CsAgB2Br8 (P-3) was studied in HSE06, where its computed band gap equals 4.65 eV.
BaZrO3 (R-3) was studied in r2SCAN, where its computed band gap equals 4.95 eV. In experiments on BaZrO3 (cubic perovskite, Pm-3m), the band gap is 4.8 eV (powder, UV-visible spectroscopy).